DFT results

We ran PBE+U on Sr₂FeVO₆ (space group P4/mmm) and found that its N(E) within ~0.2 eV of EF is 0.117 states/eV per atom, its spin polarization near the Fermi level is 100 % and its maximum atom-resolved spin moment is 3.995 Bohr magnetons. We ran PBEsol on gamma-TiH (space group P4₂/mmc) (+1.2% biaxial strain in the (001) plane) and found that its N(E) within ~0.2 eV of EF is 0.578 states/eV per atom, its mean magnitude of the group velocity on the Fermi surface is 2.477 10⁵ m/s, its total energy per atom referenced to zero strain is 1.584 meV/atom and its average in-plane stress (σxx + σyy)/2 (tensile > 0) is 2.246 GPa. We ran PBE on AgNiCu2Al4 (space group Pmmm) (+1.5% biaxial strain in the (001) plane) and found that its N(E) within ~0.2 eV of EF is 0.225 states/eV per atom, its total energy per atom referenced to zero strain is 2.602 meV/atom and its average in-plane stress (σxx + σyy)/2 (tensile > 0) is 1.844 GPa. We ran PBE on Pt (space group Fm-3m) and found that its N(E) within ~0.2 eV of EF is 1.885 states/eV per atom, its mean magnitude of the group velocity on the Fermi surface is 4.084 10⁵ m/s, its Voigt–Reuss–Hill shear modulus is 55.12 GPa, its VRH-averaged elastic modulus E is 153.8 GPa, its elastic stiffness coefficient c11 is 302.2 GPa and its elastic stiffness coefficient c12 is 217.3 GPa. When it is measured, the shear modulus is 61 GPa (fcc), the Young's modulus is 168 GPa (fcc), the C11 is 347 GPa (fcc) and the C12 is 250 GPa (single crystal). We ran PBE on ordered Hf₀.₅Zr₀.₅ (space group Cmmm) (at 3 GPa) and found that its N(E) within ~0.2 eV of EF is 1.578 states/eV per atom and its mean magnitude of the group velocity on the Fermi surface is 3.633 10⁵ m/s. When a two-dimensional (2D) nanosheet of PbSnNF (-1.2% biaxial strain in its plane) is calculated with WC (remark: doubtful: it relaxed to a cell whose proportions differ from the given one's by over 8%), the N(E) within ~0.2 eV of EF is 0.491 states/eV per atom, the total energy per atom referenced to zero strain is 1.671 meV/atom and the mean in-plane stress (σxx + σyy)/2 (negative in compression) is -0.619 N/m. We ran PBE+SOC on a two-dimensional (2D) nanosheet of HfMoS₄ (+0.75% biaxial strain in its plane) and found that its N(E) within ~0.2 eV of EF is 0.562 states/eV per atom, its total energy per atom referenced to zero strain is 1.599 meV/atom and its mean in-plane stress (σxx + σyy)/2 (negative in compression) is 0.943 N/m. We ran AM05 on Pd₃Ru₃GeSi₂ (space group P6̄) and found that its N(E) within ~0.2 eV of EF is 0.996 states/eV per atom and its maximum atom-resolved spin moment is 0.001 Bohr magnetons. We ran r2SCAN on Pd₅TlAs (space group P4/mmm) (+2% uniaxial strain along [100], other dimensions held) and found that its N(E) within ~0.2 eV of EF is 0.165 states/eV per atom, its total energy per atom referenced to zero strain is 3.983 meV/atom and its uniaxial tensile stress (negative in compression) is 3.823 GPa. We ran PBEsol on BAlPSb (space group R3m) (at 4 GPa) and found that its N(E) within ~0.2 eV of EF is 0.311 states/eV per atom. We ran PBE on delafossite PdCoO2 (space group R-3m) (+2.4% uniaxial strain along [11-20]) (remark: doubtful) and found that its N(E) within ~0.2 eV of EF is 0.210 states/eV per atom. We ran PBE on W2Co3Ag (space group R-3m) and found that its N(E) within ~0.2 eV of EF is 1.569 states/eV per atom, its spin polarization near the Fermi level is -29.23 % and its maximum atom-resolved spin moment is 1.359 Bohr magnetons. When LuTl₃ (space group Pm3̄m) is calculated with WC (remark: doubtful), the N(E) within ~0.2 eV of EF is 0.432 states/eV per atom. We ran PW91 on AgIn (space group P3m1) and found that its N(E) within ~0.2 eV of EF is 0.341 states/eV per atom and its mean magnitude of the group velocity on the Fermi surface is 10.14 10⁵ m/s. When CdI2-type FeCl₂ is calculated with PW91, the N(E) within ~0.2 eV of EF is 0.775 states/eV per atom, the mean magnitude of the group velocity on the Fermi surface is 1.555 10⁵ m/s, the spin polarization near the Fermi level is -100 % and the maximum atom-resolved spin moment is 3.581 Bohr magnetons. Measurements on FeCl2 (rhombohedral, R-3m) find an ordered moment of 4.5 μB (for Fe, neutron diffraction). We ran vdW-DF-C09 on CaCu5-type LaCo₅ (+2.4% biaxial strain in the (11-20) plane) and found that its N(E) within ~0.2 eV of EF is 1.576 states/eV per atom, its spin polarization near the Fermi level is -76.71 % and its maximum atom-resolved spin moment is 1.388 Bohr magnetons. As measured, unstrained LaCo5 (P6/mmm) has an ordered moment of 1.6 μB (for Co, 293 K, time-of-flight neutron powder diffraction).